Simulation summary

Task: estimate the DFT (PBE) result for BaCa2Au4 (Immm).
Answer: V/N 27.3 Å3/atom

Task: estimate the DFT (PBEsol) result for Nb5N7 (Immm, orthorhombic).
Answer: V/N 11.6 Å3/atom

Task: estimate the r2SCAN meta-GGA result for CsSbAsF7 (P1, triclinic).
Answer: V/N 19.6 Å3/atom

Q: What does r2SCAN meta-GGA give for Li2SrGeS4 (I-42m)?
A: The V/N is 21.0 Å3/atom.
In experiments on it, the volume is 20.73 Å³/atom (293 K, diffraction).